Computed values

WPI, ultrathin sheet, +3% in-plane biaxial strain by PBE (remark: without LO-TO splitting) => highest zone-center phonon 301 cm⁻¹
rhombohedral Zn2HfSnO6 in R3, rhombohedral by PBEsol => lattice constant a 5.278 Å, lattice constant c 14.20 Å, density 7.617 g/cm³, mean distance to the nearest neighbour 1.998 Å, shortest distance from Sn to its first shell of neighbours 2.053 Å, longest distance from Sn to its first shell of neighbours 2.093 Å
orthorhombic Ba2CuCo2O5 in Immm, orthorhombic by PBE+U => magnetic moment 0.00 μB per atom
orthorhombic Ba2ZrTiO6 in Amm2, orthorhombic by rigid-ion Morse (force field) (remark: doubtful) => volume 13.8 Å³ per atom
orthorhombic Ta2O5 in Cmmm, orthorhombic, Cmmm symmetry prior to relaxation by r2SCAN => static dielectric constant 286.7; vs observed: Ta2O5 (phase not stated): static permittivity 25 (298 K, approximate)
orthorhombic V2S5 in Pmmn, orthorhombic, external pressure of 1.5 GPa by r2SCAN => calculated band gap 0.60 eV
tetragonal MgZn2O3 in I-4m2, tetragonal, -0.5% (100) biaxial strain by rigid-ion Morse (force field) => energy relative to the unstrained cell 0.383 meV/atom, mean in-plane stress, positive in tension -1.033 GPa
tetragonal Sn2CGe in P-4m2, tetragonal by PBE => lowest optical phonon at the zone centre (negative if imaginary) 74.40 cm⁻¹
monoclinic ordered Sn0.0625Si0.25Ge0.6875 in Pm, monoclinic by r2SCAN => shortest distance from Si to its first shell of neighbours 2.324 Å, longest distance from Si to its first shell of neighbours 2.557 Å
Nb5Si3 in I4/mcm, +1% biaxial strain in the (001) plane by PBEsol => density of states within about 0.4 eV of the Fermi level 0.432 states/eV per atom, energy relative to the unstrained cell 3.847 meV/atom, mean in-plane stress, positive in tension 4.045 GPa
MoAl in Cmmm by PBEsol => volume 15.0 Å³ per atom
orthorhombic-I HfO2 in Pbca, -1.6% biaxial strain in the (001) plane by PBEsol => energy relative to the unstrained cell 8.651 meV/atom, mean in-plane stress, positive in tension -7.336 GPa
cubic BaTiO3 in Pm-3m, cubic, -3% (001) biaxial strain by PBE => volume 12.7 Å³ per atom; vs observed: unstrained BaTiO3 (Pm-3m): volume 13.61 Å³/atom (diffraction)
clausthalite (PbSe), uniaxially strained by +3% along [110] by LDA => energy relative to the unstrained cell 4.491 meV/atom, uniaxial stress, positive in tension 1.771 GPa
hexagonal RbLi4La in P6/mmm, hexagonal, uniaxially strained by -1% along [0001] by PBE => density of states within about 0.2 eV of the Fermi level 0.874 states/eV per atom
tetragonal KNaTa2O6 in P4/mmm, tetragonal by PBEsol (remark: doubtful) => hole mass (harmonic mean over directions) 1.536 m_e
CsCl-type CaTl in Pm-3m, cubic by PBEsol => mean distance to the nearest neighbour 3.311 Å, lattice constant a 3.823 Å, mean distance from the Tl site to its 8 nearest neighbours 3.311 Å; vs observed: a = 3.847 Å (CsCl type)
rhombohedral ordered Ge0.125Si0.875C in R3m, rhombohedral, uniaxially strained by -2% along [0001] by PBE => calculated band gap 1.72 eV
Zr4S5Se3 in Cm by revPBE (remark: doubtful: it includes the strain energy of another functional's geometry) => formation energy -1.47 eV per atom
monoclinic ordered Cd0.5Zn0.5Cl2 in C2/m, monoclinic by BLYP+D3 => shear modulus (Hill average) 18.18 GPa, Young's modulus (Hill average) 47.41 GPa
monoclinic Mg4Ni3 in C2/m, monoclinic by MACE-MPA-0 (machine-learned potential) => shear modulus (Hill average) 24.53 GPa, Young's modulus (Hill average) 65.65 GPa
cubic SrCd3Se4 in Pm-3m, cubic by PET-OMat-S (machine-learned potential) => volume 25.9 Å³ per atom
Na2Mn2AsSb in P4mm, +2.4% uniaxial strain along [110] by PBE0 => largest spin moment on one atom 4.179 μB
tetragonal Sr2HfZrO6 in I4/m, tetragonal, -0.5% (001) biaxial strain by PBE => volume 14.0 Å³ per atom
PbSnO3 in P4mm, on the lattice of PbTiO3 by HSE06 => calculated smallest direct gap 4.007 eV; vs observed: unstrained PbSnO3 (Fd-3m): band gap 2.8 eV (powder, UV-vis diffuse reflectance)
rhombohedral La2LuAlO6 in R3, rhombohedral by MACE-MPA-0 (machine-learned potential) => elastic constant C44 51.96 GPa, Poisson's ratio (Hill average) 0.330, longitudinal speed of sound in a polycrystal 5.414 km/s, transverse speed of sound in a polycrystal 2.730 km/s, elastic Debye temperature 377.9 K
trigonal ZrSnS4 in P-3m1, trigonal by r2SCAN+rVV10 => calculated smallest direct gap 1.853 eV
orthorhombic VO2 in Pmc21, orthorhombic by r2SCAN (remark: not the ground state; doubtful: the cell's symmetry or starting geometry may have kept it from a lower structure) => magnetic moment 0.00 μB per atom
tetragonal TaNiAl2 in I4/mmm, tetragonal by PET-OMat-S (machine-learned potential) => shear modulus (Hill average) 27.47 GPa, Young's modulus (Hill average) 77.31 GPa, elastic constant C11 165.2 GPa, elastic constant C12 122.0 GPa, elastic constant C13 131.4 GPa, elastic constant C33 152.1 GPa
InGe2SbS5, ultrathin sheet, +3.6% in-plane biaxial strain by r2SCAN (remark: doubtful) => ionization energy 5.87 eV
Al2AsSb in R3m, +1% biaxial strain in the (11-20) plane by CHGNet 0.3.0 (machine-learned potential) (remark: without LO-TO splitting) => highest zone-center phonon 271 cm⁻¹
orthorhombic ZrNbTi2Si4 in Pmm2, orthorhombic by PET-MAD-S 1.6 (machine-learned potential) => volume 16.0 Å³ per atom